DFT results

FeGa3 (P42/mnm) by DFT-r2SCAN → density 7.090 g/cc, mean nearest-neighbor separation 2.352 Å, a-axis lattice constant 6.186 Å, length of lattice vector c 6.489 Å, average Fe-site bond length (9 nearest neighbors) 2.447 Å; vs experimental value: a = 6.26, c = 6.58 Å (diffraction)
In2NCl (P3m1) by DFT-r2SCAN (remark: doubtful: it includes the strain energy of another functional's geometry) → E_f -0.21 eV atom⁻¹
GaHO2, two-dimensional crystal by HSEsol → IP 6.82 eV
TaNbO5 (P2/m), applied [001]–[010] shear of +1.5% by DFT-PBEsol → calculated min. direct gap 1.850 eV
MgZnO2 (R3m), +2% biaxial strain in the (10-10) plane by DFT-PBE → static dielectric constant ε0 8.2
Al2NP (P3m1) by DFT-PBE → single-crystal elastic constant C44 51.90 GPa
Pt3Ni3GeSi5 (Pm), applied [010]–[001] shear of +3.6% by DFT-PBEsol (remark: doubtful) → average DOS within approximately ±0.4 eV of the Fermi level 0.271 states/eV per atom
ordered Sn1.5Ge0.5C (P3m1), at a pressure of 4 GPa by DFT-PBEsol → atomic volume 18.4 Å3/atom